First-principles data

BLYP predicts that the lacunar spinel V4GeSe8(001) surface (t_film = 10.0 Å) has a net magnetization of 0.34 μB/atom.
vdW-DF3-opt1 predicts that Rb2PdF2Cl2 in Cmmm has a computed energy of the lowest unoccupied state relative to the highest occupied state of 1.637 eV.
HSE predicts that the Ga5NAs4(100) surface in Imm2, No. 44 (t_film = 3.8 Å) has a computed band gap E_g of 2.65 eV.
HSE predicts that a neutral S-on-Ag antisite in RbAgZnS2 in Cmme (40-atom cell) has a computed maximum bandgap in the neighbourhood of the Fermi energy of 2.662 eV and a computed energy of the lowest unoccupied state relative to the highest occupied state of 0.000 eV. When undoped RbAgZnS2 (alloy, I4/mmm) is measured, the band gap is 2.05 eV (UV-vis diffuse reflectance).
HSE predicts that MnCoGa in I4mm, No. 107 has a density of states N(E) averaged over approximately E_F ± 0.2 eV of 0.194 states/eV per atom, a spin polarisation near the Fermi level of 22.04 % and a largest local spin magnetic moment μ_spin of 3.768 μ_B.
r²SCAN predicts that Hf3Pd3Bi2Sb in P-6, No. 174 has a computed band gap E_g of 0.00 eV.
HSE predicts that RhNbO4 in P2/c, No. 13 has a cell parameter a of 4.550 Å, a lattice parameter b of 5.653 Å, a cell length c of 5.076 Å, a mass density of 6.609 g/cc, a nearest-neighbor distance averaged over all atoms of 1.945 Å and an angle between the a and c axes of the conventional cell of 90.84 °.
GGA-PBEsol gives Si incorporated on the Ga sublattice (Si_Ga) (site 3 of 3) in La2IrPt3Ga4 in C222, No. 21 (1-in-12 replacement) a density of states N(E) averaged over approximately E_F ± 0.4 eV of 0.556 states/eV per atom.
r2SCAN+rVV10 gives the (11-20) face of Ni3C (nickel carbide) in P6322, No. 182 (t_film = 4.5 Å) (remark: doubtful: it includes the strain energy of another functional's geometry) a surface energy γ of 2.79 J/m2.
r²SCAN gives the (100) surface of CdZn2SeTe2 in I-4m2 (10.7 Å film) an ionization potential (IP) of 5.43 eV.
GGA-PBEsol predicts that the TaVWSi6(010) surface in Fmm2, No. 42 (t_film = 15.8 Å) has a density of states N(E) averaged over approximately E_F ± 0.2 eV of 0.472 states/eV per atom.
rVV10 predicts that PbMn2Br6 in C2/m has an enthalpy of formation of -1.04 eV/atom.
optB88-vdW gives K9Ba9Sb8Te in R3m, No. 160 (closely spaced dopants) (remark: doubtful: it includes the strain energy of another functional's geometry) a defect–defect interaction energy (negative if attractive) of 0.175 eV.
GGA-PBEsol gives the ZrTi2Nb6(001) surface in C2/m, No. 12 (t_film = 14.0 Å) a work function of 4.53 eV.
GGA-PBEsol predicts that Y3NiIn5 in P-62m has a mean atomic volume of 22.7 Å³/atom.
r2SCAN+SOC predicts that the TaPd2Cu(100) surface in I4/mmm, No. 139 (t_film = 7.7 Å) has a density of states N(E) averaged over approximately E_F ± 0.2 eV of 0.716 states/eV per atom.
GGA-PBEsol gives the (11-20) surface of BaSrCu2Si2 in P-3m1 (8.2 Å film) a density of states N(E) averaged over approximately E_F ± 0.2 eV of 0.854 states/eV per atom.
HSE12 gives the Y2CN2O2(11-20) surface in P-3m1, No. 164 (t_film = 3.7 Å) a computed E_g^dir of 4.965 eV.
HSE predicts that the Ca3Pd2Au7(100) surface in C2/m, No. 12 (t_film = 4.5 Å) (remark: doubtful: it includes the strain energy of another functional's geometry) has a surface energy γ of 0.85 J/m2.
PET-MAD-S 1.6 (machine-learned potential) predicts that LaCuZnGa2 in I-4m2, No. 119 has an isotropic shear modulus μ (Hill approximation) of 38.96 GPa, a VRH Young's modulus of 100.5 GPa, an elastic stiffness coefficient c11 of 141.7 GPa, an elastic stiffness coefficient c12 of 38.11 GPa, an elastic stiffness coefficient c13 of 58.73 GPa and an elastic stiffness coefficient c33 of 121.9 GPa.
r2SCAN+D3(BJ)+SOC predicts that LuLi3Ag2 in C2/m, No. 12 has a computed band gap E_g of 0.00 eV.
HSE predicts that I incorporated on the Br sublattice (I_Br) (site 1 of 2) in Na2AgSbBr6 in R3, No. 146 (1-in-24 replacement) has a computed maximum bandgap in the neighbourhood of the Fermi energy of 2.635 eV and a computed energy of the lowest unoccupied state relative to the highest occupied state of 2.635 eV.
SevenNet-0 (machine-learned potential) predicts that the YTiF6(001) surface in Fm-3m, No. 225 (t_film = 8.2 Å) has a surface energy γ of 0.55 J/m2.
PBEsol+DMFT predicts that neutral antisite Si on the vanadium sublattice (Si_V) in TaVSi in P-62m, No. 189 (27 atoms/cell) has a maximum long-time d-shell magnetic moment in the paramagnetic phase of 0.468 μ_B and a largest instantaneous d-electron local moment of 1.897 μ_B.
r²SCAN predicts that the Zr2NbIn(110) surface in P4/mmm, No. 123 (t_film = 9.9 Å) has a surface energy γ of 1.71 J/m2.
HSE gives the Ag2SnSe2Te(010) surface in Cmc21, No. 36 (t_film = 3.8 Å) a nearest-neighbor distance averaged over all atoms of 2.545 Å, a slab thickness between the outermost nuclei of 2.076 Å and a min. internuclear distance of 2.469 Å.
GGA-PBEsol gives a (101) thin film of ZrTiAg (approximately 10 Å thick, with Au on the outermost Ag sites) a density of states N(E) averaged over approximately E_F ± 0.2 eV of 1.222 states/eV per atom, a spin polarisation near the Fermi level of 4.31 % and a largest local spin magnetic moment μ_spin of 0.603 μ_B.
HSE03 predicts that the (110) surface of Co2PtNi2 in I4/mmm (7.3 Å film) (remark: doubtful: the run may have ended in a false, metastable or unconverged electronic or spin state) has a net magnetization of 1.23 μB/atom.
GGA-PBEsol gives the CoSn4(110) surface in I41/acd, No. 142 (t_film = 6.5 Å) a density of states N(E) averaged over approximately E_F ± 0.2 eV of 0.723 states/eV per atom.
GGA-PBEsol gives a neutral Ni vacancy in Rb2CdNiF6 in Fm-3m (40-atom cell) (remark: not the ground state) an average outward movement of the atoms coordinating the defect site of 0.195 Å and a largest displacement of a host atom of 0.195 Å.
HSE predicts that Hf7C2N5 in I4/mmm, No. 139 has a density of states N(E) averaged over approximately E_F ± 0.4 eV of 0.206 states/eV per atom.
EAM (force field) predicts that Ti2TaCu6 in P6/mmm, No. 191 (remark: without LO-TO splitting) has a highest-frequency Γ mode without LO–TO splitting of 254 cm^-1.